Computed values

Task: estimate the PBE0@PBE result for rhombohedral MgZnO2 (R-3m).
Answer: theoretical minimum vertical band gap 5.255 eV
As measured, MgZnO2 (alloy, P63mc) has a band gap of 4.5 eV (film).

Task: estimate the LDA result for paraelectric LiTaO3 (remark: doubtful).
Answer: formation energy per atom -3.07 eV/atom
In experiments on LiTaO3 (rhombohedral, R3c), the formation enthalpy is -1416 kJ/mol, or -2.935 eV/atom (powder, 298 K, oxide melt solution calorimetry with thermochemical cycle).

Task: estimate the LDA+U result for Zn2MgWO6 (I4/m).
Answer: electron band mass 0.31 mₑ

Task: estimate the r2SCAN+D4 result for MgB2H8 (P42nm).
Answer: directionally averaged hole effective mass (harmonic mean) 1.996 mₑ

Q: What does PET-OMat-S (machine-learned potential) give for orthorhombic HfTiGe2Si2 (F222) (-3% [100] uniaxial strain)?
A: The V/N is 15.9 Å^3/atom.

Task: estimate the PBEsol result for vacancy-ordered double perovskite Cs2SnBr6 (remark: doubtful).
Answer: static dielectric constant ε0 6.8

Task: estimate the r2SCAN result for rhombohedral CdZn4S5 (R3m) (remark: doubtful: it includes the strain energy of another functional's geometry).
Answer: formation energy per atom -0.92 eV/atom

Q: What does PBEsol give for hexagonal BaSnGe3O9 (P-6c2) ((10-10) in-plane biaxial strain of +3.6%)?
A: The c-axis length is 10.70 angstrom, the density is 4.614 g/cm3, the avg. NN distance rNN is 1.856 angstrom, the shortest Ba nearest-neighbour distance is 2.779 angstrom, the longest Ba–X distance (X = first-shell neighbor) is 2.885 angstrom and the out-of-plane strain normal to (10-10) is -3.382 %.
Experiment gives unstrained BaSnGe3O9 (P-6c2) a = 6.894, c = 10.233 Å (diffraction).

Q: What does LDA give for NiAs-type SnCu (uniaxially strained by -4.5% along [0001], zero transverse strain) (remark: doubtful)?
A: The total energy per atom referenced to zero strain is 25.16 meV atom⁻¹.

Task: estimate the PET-OMat-S (machine-learned potential) result for rhombohedral Ti7CN6 (R-3m) (-2.4% [0001] uniaxial strain).
Answer: V/N 9.6 Å^3/atom

Q: What does TPSS give for Pt5PdGe2Si (Amm2) (at 3 GPa)?
A: The electronic density of states near the Fermi level (within about 0.2 eV) is 0.210 states/eV per atom.

Q: What does optB86b-vdW give for tetragonal BaCaHf2O6 (I-42m) (with the lattice vectors of SrCaHf2O6)?
A: The directionally averaged hole effective mass (harmonic mean) is 1.257 mₑ.

Q: What does GFN1-xTB (tight binding) give for NbWMo2S8 (Pmm2)?
A: The V/N is 17.1 Å^3/atom.

Task: estimate the PBE result for orthorhombic InGaAsP (Pmm2).
Answer: lowest zone-center optical phonon frequency (negative if imaginary) 67.78 1/cm

Q: What does GW (G0W0@LDA) give for rutile TiO2 (P4_2/mnm) ((100) in-plane biaxial strain of +3%)?
A: The theoretical minimum vertical band gap is 3.152 eV.
In the lab, unstrained TiO2 (rutile, P42/mnm) shows a smallest direct gap of 3.2 eV.

Q: What does PBE give for B2S2Te (I41md)?
A: The electron band mass is 0.95 mₑ.

Q: What does r2SCAN give for rhombohedral NaInPI (R3m)?
A: The theoretical minimum vertical band gap is 1.696 eV.

Task: estimate the PET-OMat-S (machine-learned potential) result for tetragonal HfNbO4 (P-4m2) (at p = 6 GPa).
Answer: V/N 10.7 Å^3/atom

Q: What does PBEsol give for orthorhombic PbGeSSe (Pmc2_1) (with the lattice vectors of SnGeSSe)?
A: The avg. NN distance rNN is 2.514 angstrom and the ⟨d⟩ from the Pb site to its 3 NNs is 2.863 angstrom.

Task: estimate the MACE-MPA-0 (machine-learned potential) result for monoclinic Ta6WGe7 (C2/m) (remark: without LO-TO splitting).
Answer: ω_max(Γ) 234 1/cm

Q: What does PBEsol give for tetragonal Fe2Co6NiSi3 (I4/mmm) (-2% [100] uniaxial strain)?
A: The net magnetization is 1.00 Bohr magnetons per atom.

Task: estimate the PBEsol result for matlockite-type BaFBr (P4/nmm) (+2.4% uniaxial strain along [110]).
Answer: unit cell dimension a 4.507 angstrom, c-axis length 7.277 angstrom, density 5.308 g/cm3, avg. NN distance rNN 2.879 angstrom, shortest F nearest-neighbour distance 2.647 angstrom and longest F–X distance (X = first-shell neighbor) 2.647 angstrom
In the lab, unstrained BaFBr (tetragonal, P4/nmm) shows a density of 4.96 g/cm³. In the lab, unstrained BaFBr (PbFCl type, P4/nmm) shows a = 4.503, c = 7.435 Å.

Task: estimate the PBEsol result for a sheet of MgO.
Answer: average in-plane Young's modulus of the sheet 120.5 N/m

Task: estimate the PBEsol result for Pt3Ge2 (Cmcm) (+2.4% uniaxial strain along [010]).
Answer: electronic density of states near the Fermi level (within about 0.2 eV) 0.398 states/eV per atom, total energy per atom referenced to zero strain 3.767 meV atom⁻¹ and longitudinal stress in uniaxial tension (+) or compression (−) 3.267 GPa

Q: What does PBEsol give for rhombohedral In2Al3As5 (R3m) ((0001) plane strained biaxially by -4.5%, remaining dimensions unchanged)?
A: The directionally averaged hole effective mass (harmonic mean) is 0.182 mₑ, the total energy per atom referenced to zero strain is 55.24 meV atom⁻¹ and the direction-averaged in-plane stress σip (positive for tension) is -8.639 GPa.

Task: estimate the PET-OMat-S (machine-learned potential) result for hexagonal TaNbC2 (P-6m2) (shear strain of +3% between the [11-20] and [1-100] directions).
Answer: total energy per atom referenced to zero strain 4.010 meV atom⁻¹ and shear stress τ 3.768 GPa

Q: What does PBE+U give for orthorhombic NaLi2VF8 (Cmcm)?
A: The net magnetization is 0.00 Bohr magnetons per atom.

Q: What does revPBE give for orthorhombic SrNbO3 (Cmcm) (at p = 5 GPa) (remark: doubtful: it includes the strain energy of another functional's geometry)?
A: The enthalpy difference with respect to the Pm-3m structure is 129.0 meV atom⁻¹.

Task: estimate the PBE result for orthorhombic Pt2GeSi (Pmc2_1) ((001) in-plane biaxial strain of -2%).
Answer: total energy per atom referenced to zero strain 9.090 meV atom⁻¹ and direction-averaged in-plane stress σip (positive for tension) -4.484 GPa

Task: estimate the PBEsol result for tetragonal Sr2ScVO6 (P4/mmm).
Answer: V/N 12.3 Å^3/atom

Task: estimate the PBEsol result for NbSiC2 (P3m1).
Answer: formation energy per atom 0.05 eV/atom

Task: estimate the PET-OMat-S (machine-learned potential) result for hcp Cu.
Answer: compression modulus 143 GPa
Measurements on Cu (Fm-3m) find a bulk modulus of 131 GPa.